Simulation summary

Experimentally, ZrSi (Cmcm) has a volume of 17.49 Å³/atom (diffraction). β-zirconium monosilicide (No. 63) was studied in r2SCAN+rVV10, where its mean atomic volume equals 17.5 A^3/atom. In the lab, ThO2 (Fm-3m) shows a volume of 14.63 Å³/atom (diffraction). thorianite (thorium dioxide) was studied in r2SCAN, where its mean atomic volume equals 14.7 A^3/atom. In the lab, Sr2RuH6 (Fm-3m) shows a volume of 12.19 Å³/atom (diffraction). Within r2SCAN, Sr2RuH6 (Fm-3m) is found to have a mean atomic volume of 12.2 A^3/atom. In the lab, Bi3CsSe5 (Pnma) shows a volume of 32.86 Å³/atom (293 K, diffraction). Within r2SCAN+rVV10, Bi3CsSe5 (No. 62) is found to have a mean atomic volume of 32.0 A^3/atom. BeK2O2 (No. 14) was studied in r2SCAN+rVV10, where its mean atomic volume equals 15.6 A^3/atom. Within LDA, Na2Hf2CBi2 (I4/mmm) is found to have a mean atomic volume of 22.5 A^3/atom. PPdSb6 (No. 166) was studied in LDA, where its mean atomic volume equals 24.0 A^3/atom. TiNF (Pbcm) was studied in r2SCAN, where its mean atomic volume equals 10.4 A^3/atom. CaH6MgOs (No. 216) was studied in r2SCAN, where its mean atomic volume equals 9.3 A^3/atom. Within r2SCAN+rVV10, BaPdO2 (Cmcm) is found to have a mean atomic volume of 17.3 A^3/atom. Within r2SCAN, Ga2N2Sr (No. 166) is found to have a mean atomic volume of 14.4 A^3/atom. Within r2SCAN, BeGeRu (No. 129) is found to have a mean atomic volume of 12.7 A^3/atom. In the lab, Hg2SO4 (P2/c) shows a volume of 16.59 Å³/atom (295 K, diffraction). Hg2SO4 (P2/c) was studied in r2SCAN+rVV10, where its mean atomic volume equals 16.4 A^3/atom. trisodium phosphate (Na3PO4) (No. 198) was studied in r2SCAN, where its mean atomic volume equals 12.4 A^3/atom. Within r2SCAN, Ga4Pt (No. 123) is found to have a mean atomic volume of 19.1 A^3/atom. Bi2Br2Ca4Te3 (No. 166) was studied in optB86b-vdW, where its mean atomic volume equals 33.4 A^3/atom. Experiment gives PbO (P4/nmm) a volume of 19.64 Å³/atom (2 K, diffraction). Within HSE06, PbO (R3m) is found to have a mean atomic volume of 19.4 A^3/atom. Br3Cd2GaTe2 (No. 156) was studied in r2SCAN, where its mean atomic volume equals 31.5 A^3/atom. Ba2NiIrI (P-6m2) was studied in r2SCAN+rVV10, where its mean atomic volume equals 30.1 A^3/atom. NaAlSiS4 (I-4) was studied in r2SCAN, where its mean atomic volume equals 22.6 A^3/atom. Within r2SCAN+rVV10, AsSSb2Th2 (No. 51) is found to have a mean atomic volume of 25.7 A^3/atom. rutile-type rhodium dioxide was studied in r2SCAN, where its mean atomic volume equals 10.4 A^3/atom. Within r2SCAN+rVV10, BaPbSn (No. 164) is found to have a mean atomic volume of 36.2 A^3/atom. Measurements on As7Re3 (Im-3m) find a volume of 16.54 Å³/atom (diffraction). Within r2SCAN, As7Re3 (No. 229) is found to have a mean atomic volume of 17.0 A^3/atom.